Crystal & Symmetry & System & Functional & Remark & Result & experimental value \\
\hline
tetragonal V$_{5}$NiSi$_{2}$ & P$\bar{4}$m2, tetragonal & - & DFT (PBEsol) & without LO-TO splitting & ω$_{max}$(Γ) 398 1/cm & - \\
monoclinic Fe$_{4}$PtNi$_{3}$ & C2/m, monoclinic & - & v2-sregTM & - & N(E) within ~0.2 eV of E$_{F}$ 0.583 states/eV per atom; spin polarization ratio near the Fermi energy -46.58 %; maximum local spin moment 2.740 μB & - \\
monoclinic W$_{5}$Te$_{8}$ & C2/m, monoclinic & -1.5% uniaxial strain parallel to [001] & optB88-vdW & - & N(E) within ~0.4 eV of E$_{F}$ 0.566 states/eV per atom & - \\
RuPt4NiSi4 & Amm2 & -0.5% uniaxial strain along [100] & DFT (r2SCAN) & - & N(E) within ~0.2 eV of E$_{F}$ 0.450 states/eV per atom; strain energy per atom 0.216 meV/atom; tension-positive uniaxial stress -1.126 GPa & - \\
rhombohedral InLaPd$_{2}$ & R$\bar{3}$m, rhombohedral & - & PET-MAD-S 1.6 (machine-learned potential) & - & formation energy from the elements -0.84 eV/atom & - \\
TiIrCu4 & F-43m & +1.2% biaxial strain in the (001) plane & r2SCAN+rVV10+SOC & - & V/N 12.5 Å³ per atom & - \\
tetragonal CoRhNi$_{10}$ & I4/mmm, tetragonal & applied [001]–[110] shear of +2.25% & PBEsol+DMFT & - & largest local d moment surviving at long times in the paramagnet 1.136 μB; highest instantaneous on-site magnetic moment of the d electrons 1.730 μB; mass enhancement m*/m 2.257 & - \\
orthorhombic Pd$_{5}$Al & Pmmn, orthorhombic & - & OFR2 & - & formation energy from the elements -0.43 eV/atom & - \\
CrRh3 & Pm-3m & spins tetrahedral & hybrid DFT (HSE06) & - & net magnetic moment μ 0.00 μ_B/atom & - \\
Y4P3Bi & Pm-3m & - & DFT-LDA & - & VRH shear modulus G 55.49 GPa; E$_{VRH}$ 137.2 GPa; elastic constant C$_{11}$ 213.4 GPa; elastic constant C$_{12}$ 23.22 GPa; elastic constant C$_{44}$ 38.09 GPa; ν$_{H}$ 0.236 & - \\
monoclinic ordered Zr$_{2}$FePtSb$_{0.5}$As$_{1.5}$ & C2, monoclinic & ε$_{biax}$ = -1.5% in the (100) plane & DFT (r2SCAN) & - & V/N 18.3 Å³ per atom & - \\
cubic TaZn$_{7}$ & Fm$\bar{3}$m, cubic & - & HSEsol & - & computed energy band gap 0.00 eV & - \\
tetragonal AlMn & P4/mmm, tetragonal & ε$_{biax}$ = -1.2% in the (001) plane & DFT (PBEsol) & not the ground state & unit-cell edge length a 2.757 Å; unit cell dimension c 3.246 Å; crystallographic density D$_{x}$ 5.515 g/cm3; mean nearest-neighbour (NN) spacing 2.536 Å; smallest first-neighbour distance of aluminum 2.536 Å; longest Al–neighbour distance in the first coordination sphere 2.757 Å & unstrained AlMn (τ (L1_0), P4/mmm): density = 5.2 g/cm³; unstrained AlMn (τ, tetragonally distorted CsCl type, P4/mmm): a = 2.77, c = 3.54 Å \\
trigonal Pb$_{2}$ZnO$_{3}$ & P$\bar{3}$m1, trigonal & - & DFT (r2SCAN) & - & computed energy band gap 0.25 eV & - \\
cubic TiRhPdGa & F$\bar{4}$3m, cubic & using the MnRhPdGa cell parameters & DFT (r2SCAN) & - & mean nearest-neighbour (NN) spacing 2.639 Å; avg. NN distance at the Ti site (8 neighbors) 2.639 Å & - \\
CoRuFe16 & C2/m & - & DFT (PBEsol) & - & formation energy from the elements 0.08 eV/atom & - \\
rhombohedral AlB$_{4}$NP$_{4}$ & R3m, rhombohedral & pressurized to 20 GPa & hybrid DFT (HSE06) & - & N(E) within ~0.2 eV of E$_{F}$ 0.148 states/eV per atom & - \\
monoclinic TiNiAl$_{4}$ & P2/c, monoclinic & - & DFT (r2SCAN) & - & N(E) within ~0.4 eV of E$_{F}$ 0.571 states/eV per atom; relative energy E$_{rel}$ (reference: F222 ordering) -87.22 meV/atom & - \\
tetragonal La$_{5}$TlSe$_{4}$ & I4/m, tetragonal & - & PET-OMat-S (machine-learned potential) & - & elastic constant C$_{44}$ 14.95 GPa; ν$_{H}$ 0.296; longitudinal sound velocity v$_{l}$ (polycrystalline) 3.737 km s⁻¹; polycrystalline shear wave velocity 2.011 km s⁻¹; Debye temperature derived from elastic moduli 215.3 K & - \\
C5H5ClIN & P21/m & -2.25% uniaxial strain along [001], other dimensions held & rVV10 & - & strain energy per atom 0.660 meV/atom; tension-positive uniaxial stress -0.713 GPa & - \\
tetragonal Na$_{2}$H$_{4}$InO$_{4}$Br & P4/nmm, tetragonal & - & SevenNet-l3i5+D3(BJ) (machine-learned potential) & - & elastic constant C$_{44}$ 21.02 GPa; ν$_{H}$ 0.333; longitudinal sound velocity v$_{l}$ (polycrystalline) 3.999 km s⁻¹; polycrystalline shear wave velocity 2.003 km s⁻¹; Debye temperature derived from elastic moduli 280.8 K & - \\
orthorhombic Pd$_{5}$SnAs$_{2}$ & Immm, orthorhombic & - & DFT (PBEsol) & - & computed energy band gap 0.00 eV & - \\
orthorhombic YGa & Cmcm, orthorhombic & - & DFT (r2SCAN) & - & V/N 23.9 Å³ per atom & volume = 23.79 Å³/atom (diffraction) \\
monoclinic ZrSeTe & C2/m, monoclinic & -0.8% uniaxial strain parallel to [010] & r2SCAN+D3(BJ) & - & longest Zr–neighbour distance in the first coordination sphere 2.913 Å; mean ε$_{trans}$ 0.150 % & - \\
rhombohedral Ga$_{2}$AlB$_{2}$As$_{5}$ & R3m, rhombohedral & R3m ordering, 30% unlike pairs & DFT (PBEsol) & - & formation energy from the elements -0.02 eV/atom & - \\
tetragonal Mn$_{2}$CuGa & P4/mmm, tetragonal & - & DFT (PBEsol) & - & net magnetic moment μ 1.37 μ_B/atom & - \\
Lu3In5 & Cmmm & on the lattice of Sc3In5 & DFT (r2SCAN) & - & Debye temperature derived from elastic moduli 246.3 K & - \\
tetragonal HfCd & P4/nmm, tetragonal & - & SevenNet-l3i5 (machine-learned potential) & - & V/N 22.0 Å³ per atom & - \\
tetragonal ordered Tl$_{2}$Cd$_{0.5}$Hg$_{0.5}$SiS$_{4}$ & P$\bar{4}$2m, tetragonal & - & DFT (PBEsol) & doubtful & 589 nm extinction coefficient 0.465 & - \\
triclinic TaV$_{3}$B$_{4}$ & P$\bar{1}$, triclinic & - & DFT-LDA & doubtful: it includes the strain energy of another functional's geometry & relative energy E$_{rel}$ (reference: Cm ordering) 3.394 meV/atom & - \\
monoclinic Hf$_{5}$PbSe$_{8}$ & C2/m, monoclinic & ε$_{biax}$ = +1% in the (100) plane & r2SCAN+rVV10 & - & N(E) within ~0.4 eV of E$_{F}$ 0.442 states/eV per atom; strain energy per atom 1.968 meV/atom; direction-averaged in-plane stress σ$_{ip}$ (positive for tension) 1.336 GPa & - \\
MoAs2 & Cmc21 & at 12 GPa & PET-OMat-S (machine-learned potential) & - & V/N 16.0 Å³ per atom & MoAs2 (C2) at ambient pressure: volume = 16.77 Å³/atom (diffraction) \\